Simulation summary

We ran PBEsol on MoNb2Ti in F-43m and found that its phonon-limited resistivity at 300 K is 24.0 μΩ cm. When Ga2ZnCu3 in P4/mmm is calculated with PBEsol, the resistivity times mean free path, ρλ (along c) is 12.32 10⁻¹⁶ Ω m². When AlPt2Ti3 in P4/mmm is calculated with HSEsol, the lowest optical phonon at the zone centre (negative if imaginary) is 67.93 cm⁻¹. We ran r2SCAN on CdK2Te2 in Ibam and found that its lowest optical phonon at the zone centre (negative if imaginary) is 45.63 cm⁻¹, its mean electronic relative permittivity is 4.489 and its long-wavelength refractive index (mean over directions) is 2.119. When Gd2Si2O7 in C2/m (at 20 GPa) is calculated with HSE06, the lowest optical phonon at the zone centre (negative if imaginary) is 65.69 cm⁻¹. When SnSi4Ge2C in Pm is calculated with r2SCAN, the density of states within about 0.2 eV of the Fermi level is 0.103 states/eV per atom. When BeZnTe2 in P-4m2 is calculated with PBEsol, the volume is 24.9 Å³/atom. When YCaC4 in Cmmm is calculated with HSE06, the formation energy is -0.17 eV/atom. We ran LDA on A-type Gd2O3 and found that its largest spin moment on one atom is 6.870 μB. When Na2LaScSeS3 in Pm (+2% biaxial strain in the (010) plane, other dimensions held) is calculated with PBEsol, the energy relative to the unstrained cell is 5.795 meV/atom and the mean in-plane stress, positive in tension is 1.928 GPa. We ran WC on Sr2SeS in P4/mmm and found that its volume is 28.5 Å³/atom. When AlGa2PAs2 in I-4m2 (+2% uniaxial strain along [100]) is calculated with PBEsol (remark: without LO-TO splitting), the highest zone-center phonon frequency is 380 cm-1. We ran PET-OMat-S (machine-learned potential) on Rh7Ga in Fm-3m and found that its shear modulus (Hill average) is 118.8 GPa, its Young's modulus (Hill average) is 303.7 GPa, its elastic constant C11 is 337.3 GPa, its elastic constant C12 is 173.0 GPa, its elastic constant C44 is 152.2 GPa and its Poisson's ratio (Hill average) is 0.278. We ran r2SCAN on Zn2BeMgTe4 in R3m (-0.8% biaxial strain in the (10-10) plane) (remark: without LO-TO splitting) and found that its highest zone-center phonon frequency is 472 cm-1. We ran GFN1-xTB (tight binding) on B4N2AsP in Pm (at 1.5 GPa) (remark: without LO-TO splitting) and found that its highest zone-center phonon frequency is 976 cm-1. When PtTe2 in P-3m1 (-0.8% biaxial strain in the (0001) plane) is calculated with rev-vdW-DF2 (remark: without LO-TO splitting), the highest zone-center phonon frequency is 168 cm-1. When AcScSO6 in P312 is calculated with HSE06, the calculated smallest direct gap is 4.296 eV. We ran r2SCAN on tetragonal perovskite TiPbO3 (+1% uniaxial strain along [100]) and found that its calculated smallest direct gap is 3.034 eV. We ran DD-r²SCANH on HfCa2OS3 in Immm and found that its calculated band gap is 2.91 eV. When Hg2Cd3Se3Te2 in Cm is calculated with MACE-MPA-0+D3(BJ) (machine-learned potential), the shear modulus (Hill average) is 11.82 GPa, the Young's modulus (Hill average) is 32.36 GPa, the highest zone-centre vibration of the computed cell is 179.4 cm⁻¹, the Poisson's ratio (Hill average) is 0.369, the longitudinal speed of sound in a polycrystal is 2.963 km/s and the transverse speed of sound in a polycrystal is 1.349 km/s. We ran HSE03 on NbHfGe2 in Imm2 (on the lattice of HfMoGe2) and found that its calculated band gap is 0.00 eV. When RuLaGe in P4/nmm is calculated with PBEsol+DMFT, the largest lasting moment of a d shell in the paramagnet is 0.073 μB, the largest instantaneous moment of a d shell is 1.482 μB and the mass enhancement of the quasiparticles is 1.055. We ran r2SCAN on Al4P3As in Amm2 (remark: without LO-TO splitting) and found that its highest zone-center phonon frequency is 432 cm-1. When IrBaCl6 in R-3m is calculated with PBEsol, the formation energy is -1.29 eV/atom. We ran r2SCAN on Cd2Zn3Se5 in Imm2 and found that its formation energy is -0.80 eV/atom. We ran r²SCAN+SOC on Na2AgAuTe2 in P-6m2 and found that its formation energy is -0.60 eV/atom. We ran r2SCAN on Ni2Si in P4/nmm (remark: doubtful: the average over energy may be far from the value at the Fermi level itself, and can even change the other way) and found that its density of states within about 0.2 eV of the Fermi level is 0.195 states/eV per atom. When TiCo2Ga in Fm-3m is calculated with r2SCAN, the volume is 12.1 Å³/atom. In the lab, it shows a volume of 12.47 Å³/atom (diffraction). When InAl3SbAs3 in P3m1 (-1.5% biaxial strain in the (10-10) plane) is calculated with DD-RSH-CAM, the calculated smallest direct gap is 1.165 eV. We ran r2SCAN on MgRbCsSe2 in I-4m2 and found that its volume is 38.0 Å³/atom. When Pb4GeSn3 in Cmm2 (+2.4% uniaxial strain along [001]) is calculated with HSE06, the density of states within about 0.2 eV of the Fermi level is 0.126 states/eV per atom, the energy relative to the unstrained cell is 2.247 meV/atom and the uniaxial stress, positive in tension is 0.791 GPa. When SnPt3Ti3Si2 in Imm2 is calculated with PBEsol, the volume is 17.5 Å³/atom.